Simulation summary

compound  space group  case  functional  atomic volume [Å³/atom]  expt.
TaPbS2  P63/mmc, no. 194  -2.4% (0001) biaxial strain  GGA-PBE  21.3  -
CuAu-ordered Ga0.5Al0.5As  -  -  RPBE+D3  23.4  -
Sn3Ge3N8  R3  -  GGA-PBEsol  13.2  -
IrCu  P4/mmm, no. 123  -  LDA  12.5  -
gallium monophosphide (GaP)  P-6m2, no. 187  -  GGA-PBE  18.0  GaP (F-43m): volume = 20.24 Å³/atom (diffraction)
Cs2PbSnCl6  P4/mmm  -  PET-OMat-S (machine-learned potential)  36.8  -
α-Sn  Fd-3m  at 0.5 GPa  PET-MAD-S 1.6 (machine-learned potential)  35.2  Sn (Fd-3m) at ambient pressure: volume = 34.19 Å³/atom (diffraction)
ordered Zr0.75Hf0.25O2  P-4m2, no. 115  -  SevenNet-l3i5 (machine-learned potential)  11.6  -